Q: What does PBE0@PBE give for Al3PAs2 (space group Imm2)?
A: The calculated E<sub>gap</sub> is 2.7 eV.

Task: estimate the DFT-PBE result for scandium orthoniobate (ScNbO<sub>4</sub>) (space group P-4m2, #115) (at p = 20 GPa).
Answer: ΔV/V<sub>0</sub> -9.216 %

Q: What does r²SCAN0 give for LuGa<sub>2</sub>AlO<sub>6</sub> (space group R3, #146)?
A: The calculated E<sub>gap</sub> is 6.5 eV.

Task: estimate the SevenNet-0 (machine-learned potential) result for Mg<sub>4</sub>SSe<sub>3</sub> (space group Pm, #6) (-2.4% [001] uniaxial strain).
Answer: volume 26 Å3/atom

Q: What does DFT (LDA) give for Sn<sub>3</sub>Si<sub>4</sub>C<sub>3</sub>Ge<sub>4</sub> (space group R3m, #160) (at p = 4 GPa)?
A: The density of states within about 0.4 eV of the Fermi energy is 0.290 states/eV per atom.

Task: estimate the rev-vdW-DF2 result for cubic lead hafnium oxide (space group Pm-3m, #221).
Answer: electron band mass 0.27 mₑ

Q: What does PBE+SOC give for TiTaGe<sub>2</sub>Si<sub>2</sub> (space group F222, #22) (under +4.5% shear between [010] and [001])?
A: The density of states within about 0.2 eV of the Fermi energy is 0.291 states/eV per atom.

Q: What does DFT (LDA) give for TiMoN<sub>2</sub> (space group P-6m2, #187) ((0001) in-plane biaxial strain of +1.6%)?
A: The calculated E<sub>gap</sub> is 0.0 eV.

Task: estimate the LAK result for NaLa2FeO6 (space group R-3) (+2% biaxial strain in the (11-20) plane).
Answer: maximum atom-resolved spin moment 2.712 μ_B

Task: estimate the DFT-PBEsol result for ScGaN2 (space group R-3m).
Answer: calculated minimum direct band gap 1.221 eV

Task: estimate the DFT-PBEsol result for Cd<sub>3</sub>HgS<sub>2</sub>Se<sub>2</sub> (space group Pmm2, #25) ((100) in-plane biaxial strain of +0.75%).
Answer: distance from Hg to its farthest first-shell neighbor 2.655 Å and out-of-plane strain ε<sub>⊥</sub> for the (100) orientation -0.761 %

Q: What does revPBE give for hexagonal molybdenum monophosphide?
A: The density of states within about 0.2 eV of the Fermi energy is 0.413 states/eV per atom and the Fermi-surface average of v<sub>F</sub> is 5.914 10⁵ m/s.

Task: estimate the DFT-PBE result for SnSiGe<sub>2</sub> (space group I-42d, #122) ((001) in-plane biaxial strain of -1.5%).
Answer: electron band mass 0.12 mₑ

Q: What does MACE-MPA-0 (machine-learned potential) give for La<sub>2</sub>PbZrO<sub>6</sub> (space group R32, #155)?
A: The volume is 17 Å3/atom.

Task: estimate the DFT (LDA) result for InAg<sub>7</sub>S<sub>4</sub> (space group C2/m, #12).
Answer: volume 22 Å3/atom

Task: estimate the DFT-PBE result for Pd<sub>4</sub>InGe (space group P-6m2, #187).
Answer: volume 16 Å3/atom

Task: estimate the DFT-PBEsol result for MgZnO<sub>2</sub> (space group P3m1, #156) (-1.5% [11-20] uniaxial strain).
Answer: static k value 8

Q: What does DFT-r2SCAN give for AlIn3Bi4 (space group P-43m) (remark: doubtful: it includes the strain energy of another functional's geometry)?
A: The formation enthalpy is -0.1 eV atom⁻¹.

Q: What does DFT-PBEsol give for GeSc<sub>2</sub>Se<sub>2</sub>Te<sub>2</sub> (space group Imm2, #44)?
A: The crystallographic density D<sub>x</sub> is 5.392 g/cc, the mean NN distance is 2.695 Å, the a is 5.597 Å, the cell length b is 5.692 Å and the lattice parameter c is 11.13 Å.

Q: What does DFT-PBEsol give for Ni<sub>3</sub>Ag<sub>3</sub>In<sub>2</sub> (space group R3m, #160) (at p = 20 GPa)?
A: The density of states within about 0.2 eV of the Fermi energy is 0.479 states/eV per atom.

Q: What does PET-OMAD-S (machine-learned potential) give for BC8 elemental tin?
A: The volume is 31 Å3/atom.
In experiments on Sn (I41/amd), the volume is 27.05 Å³/atom (diffraction).

Task: estimate the DFT-PBE result for RhPt<sub>2</sub> (space group P-3m1, #164) ((0001) in-plane biaxial strain of +2.25%).
Answer: out-of-plane strain ε<sub>⊥</sub> for the (0001) orientation -1.995 %

Q: What does DFT-r2SCAN give for Hf3Nb2O10 (space group I4/mmm) (+2.4% biaxial strain in the (001) plane, other dimensions held) (remark: doubtful: the average over energy may be far from the value at the Fermi level itself, and can even change the other way)?
A: The density of states within about 0.4 eV of the Fermi energy is 0.541 states/eV per atom.

Q: What does DFT-PBEsol give for actinium dihydride (AcH<sub>2</sub>) (space group Fm-3m, #225) (remark: without LO-TO splitting)?
A: The top zone-centre optical mode is 947 cm^-1.